First-principles data

- Ba3CdTa2O9 (P-3m1): evGW0@r2SCAN computed electronic band gap 5.53 eV
- RbCrSe2 (R3m): HISS computed electronic band gap 1.91 eV
- CuHg2AlS4 (I-4): B3PW91 computed electronic band gap 1.64 eV
- In3AlN4 (R-3m): revTPSS computed electronic band gap 0.79 eV
- B1 Cl1 Se1 (Amm2, No. 38), ε_[010] = +2%, uniaxial: r2SCAN+D3(BJ) computed electronic band gap 2.30 eV
- RbAuSe2O8 (P-1): r2SCAN+D3(BJ)-ATM computed electronic band gap 2.34 eV
- Ga2 Se1 Te2 (Imm2, No. 44): HSE06 computed electronic band gap 1.96 eV [experiment: Ga2 Se1 Te2 (defect zincblende, vacancies without long-range order, F-43m): band gap 1.27 eV (optical transmission and reflectance)]
- SrH2PbO2BrCl (Cm), +3% uniaxial strain along [100], other dimensions held: r2SCANh computed electronic band gap 4.36 eV
- Cd2BeSeTe2 (P3m1): WC computed electronic band gap 0.45 eV
- ordered Ge$_{0.5}$Si$_{0.5}$O$_2$ (Cmmm, No. 65), strained +3% in shear between [001] and [100]: vdW-DF-cx computed electronic band gap 2.45 eV
- Ba3B2Ti3O12 (P-62m), +1.6% biaxial strain in the (0001) plane, other dimensions held: HSE06 computed electronic band gap 3.70 eV
- Al4 As2 P1 Sb1 (Pmm2, No. 25): HSE06 computed electronic band gap 1.32 eV